DFT results

Boltzmann equation in PET-MAD, on a structure that the potential relaxed and DFT didn't run on orthorhombic ScSbO4 (Cmmm, no. 65), temperature: 300 finished: mean phonon thermal conductivity κph at 300 K from the Peierls-Boltzmann equation with a learned interatomic potential = 32.42 W m⁻¹ K⁻¹, lattice thermal conductivity along the most conductive direction at 300 K from the Boltzmann transport equation with a machine-learned potential = 49.19 W m⁻¹ K⁻¹, lattice contribution to the thermal conductivity at 300 K, minimized over direction (Boltzmann equation, ML interatomic potential) = 18.43 W m⁻¹ K⁻¹, lattice thermal conductivity anisotropy ratio κ_max/κ_min at 300 K (BTE, machine-learned potential) = 2.67, MLIP-BTE average κ_lat at 300 K with no isotope scattering = 32.61 W m⁻¹ K⁻¹, avg. phonon linewidth/frequency (300 K, BTE, ML potential) = 1.00 %
Boltzmann equation in PET-MAD, on a structure that the potential relaxed and DFT didn't run on tetragonal LiGaSn2N4 (I-42m, no. 121), temperature: 300 finished: four-phonon scattering rate normalized to the total rate for heat-carrying phonons at 300 K (BTE with MLP force constants) = 3.4 %, MFP below which phonons contribute 50% of κ_lat at 300 K (ML potential, BTE) = 163.8 nm, phonon thermal conductivity along a at 300 K from the BTE with MLIP force constants = 49.00 W m⁻¹ K⁻¹, κ_lat along the b axis at 300 K from the phonon Boltzmann equation with a machine-learned potential = 49.00 W m⁻¹ K⁻¹, c-axis κ_lat at 300 K from Boltzmann transport with a machine-learned force field = 39.45 W m⁻¹ K⁻¹
DFT-HSE06 run on hexagonal KF (P6_3/mmc, no. 194) finished: theoretical smallest direct gap = 8.20 eV; vs observed: KF (rock-salt, Fm-3m): band gap = 11.0 eV (approximate)
DFT-HSE06 run on monoclinic SrMgBeAl2N4 (P2/m, no. 10) finished: V/N = 11.1 Å³ per atom
HSE06 with independent particles, at long wavelengths run on tetragonal Ag2MgF8 (P4/mcc, no. 124) finished: static birefringence Δn (HSE06, IPA) = 0.166, long-wavelength refractive index (HSE06-IPA) = 1.74
DFT-r2SCAN run on orthorhombic Cr9C7N2 (Amm2, no. 38), (011) surface plane, spin-restricted finished: surface energy per unit area = 3.81 J m-2
DFT-r2SCAN run on BaWS4 (I41/a), gap: G0W0, wavelength: 589, thickness: 500 finished: theoretical EP at the smallest direct gap = 0.00 eV
DFT-r2SCAN run on rhombohedral Ba4IrPt (R-3m, no. 166) finished: K0 = 13 GPa
r2SCAN, from the optical spectrum run on orthorhombic TaS3 (Pnma, no. 62) finished: plasma frequency of the conduction electrons = 5.20 eV
DFT-r2SCAN run on orthorhombic LaRu2RhB2 (Cmmm, no. 65) finished: K0 = 218 GPa
r2SCAN+rVV10 run on tetragonal LiThSb2 (I4/mmm, no. 139), (105) surface plane finished: work function = 3.63 eV
r2SCANh run on monoclinic Pb4Sn2VSbO13 (P2_1, no. 4) finished: theoretical smallest direct gap = 2.56 eV, volumetric mass density = 8.28 g/cc, decomposition energy (negative if stable) = 37 meV atom⁻¹
r2SCAN, at 300 K with vibrations run on β-MnB finished: vibrationally corrected r²SCAN volume at 300 K = 8.42 Å³ per atom; vs observed: volume = 8.58 Å³/atom (diffraction)
r2SCAN+U run on monoclinic Er2Mo2O7 (P2_1, no. 4) (remark: 4f moments left out; the magnetic order is undecided) finished: maximum local magnetic moment = 1.08 μB, volume magnetization μ0M = 0.35 T, energy gain of the FM state over the most stable alternative spin configuration = 0.0 meV per magnetic atom
DFT-r2SCAN run on orthorhombic Ta3SiC (Cmcm, no. 63) finished: volumetric mass density = 13.67 g/cc, decomposition energy (negative if stable) = 12 meV atom⁻¹, atomisation energy per atom = 7.91 eV/atom, D(EF) = 0.40 per eV per atom
r2SCAN+rVV10 run on rhombohedral Pb2HfSnO6 (R3, no. 146) finished: V/N = 16.4 Å³ per atom
DFT-r2SCAN run on monoclinic KAsP2O7 (P2_1/c, no. 14) finished: V/N = 14.8 Å³ per atom
Boltzmann equation in PET-MAD, on a structure that the potential relaxed and DFT didn't run on orthorhombic Al2SiO5 (Pnma, no. 62), temperature: 300 finished: MLIP-BTE fraction of phonon thermal conductivity arising from intermode tunneling at 300 K = 4.40 %, four-phonon scattering rate normalized to the total rate for heat-carrying phonons at 300 K (BTE with MLP force constants) = 7.7 %, MFP below which phonons contribute 50% of κ_lat at 300 K (ML potential, BTE) = 40.2 nm, phonon thermal conductivity along a at 300 K from the BTE with MLIP force constants = 13.15 W m⁻¹ K⁻¹, κ_lat along the b axis at 300 K from the phonon Boltzmann equation with a machine-learned potential = 13.60 W m⁻¹ K⁻¹, c-axis κ_lat at 300 K from Boltzmann transport with a machine-learned force field = 24.68 W m⁻¹ K⁻¹; vs observed: thermal conductivity = 9.11 W/(m K) (sillimanite, 298 K)
an optimally tuned hybrid with spin-orbit coupling run on rhombohedral Ga2O3 (R-3, no. 148) finished: theoretical energy band gap = 4.96 eV; vs observed: Ga2O3 (C2/m): band gap = 4.8 eV
r2SCAN+U run on DyCuO3 (Pnma) finished: V/N = 10.7 Å³ per atom
DFT-r2SCAN run on orthorhombic Sc11Rh4Al9 (Cmmm, no. 65) finished: ΔEf = -0.71 eV/atom
DFT-HSE06 run on orthorhombic CaTa2O4 (Pnnm, no. 58) finished: theoretical energy band gap = 1.94 eV
Meep, on r2SCAN with the gap of HSE06 run on cubic SiN2 (Pa-3, no. 205) finished: extinction ratio of the wire grid at 193 nm = 0.0 dB, transmittance of the wire-grid polariser at a wavelength of 193 nm = 95 %
r2SCAN+U run on rhombohedral Sm7ScMo6O30 (R-3, no. 148) (remark: 4f moments left out) finished: magnetization M = 0.00 μB per atom
DFT-r2SCAN run on LiLu2AgMg8S12 (F222), temperature: 300 finished: maximum directional lattice thermal conductivity at 300 K from the Boltzmann transport equation with r2SCAN = 2.16 W m⁻¹ K⁻¹, isotropic average of the lattice thermal conductivity tensor at 300 K without isotopic disorder (phonon Boltzmann equation, r2SCAN meta-GGA) = 1.71 W m⁻¹ K⁻¹, Γ_4ph/Γ_total of heat-carrying phonons at 300 K (r2SCAN, BTE) = 18.0 %, phonon mean free path at which the normalized cumulative κL reaches 0.5 (BTE with r2SCAN, T = 300 K) = 22.6 nm, lattice contribution to the thermal conductivity along a at 300 K (Boltzmann transport, r2SCAN functional) = 1.57 W m⁻¹ K⁻¹, component of the lattice thermal conductivity tensor along b at 300 K (DFT-r2SCAN, BTE) = 2.16 W m⁻¹ K⁻¹
TASK run on trigonal Ge6As2P6Se3 (P31m, no. 157) finished: theoretical direct–fundamental bandgap difference (TASK) = 0.63 eV
r2SCAN+rVV10 run on hexagonal LaNb3S6 (P6_322, no. 182), (0001) surface plane finished: surface energy per unit area = 1.13 J m-2
DFT-r2SCAN run on hexagonal Li2AlNbO4 (P6_3/mmc, no. 194) finished: V/N = 8.9 Å³ per atom
DFT-r2SCAN run on PtB (P63/mmc), (10-11) surface finished: work function = 5.46 eV
DFT-r2SCAN run on antiperovskite Sc3InB (Pm-3m), (310) surface finished: surface energy per unit area = 1.54 J m-2
r2SCAN+rVV10 run on rhombohedral Mg2AgB2 (R-3m, no. 166) finished: K0 = 101 GPa
DFT-r2SCAN run on rhombohedral Sc2Os3Ge (R-3m, no. 166) finished: ΔEf = -0.38 eV/atom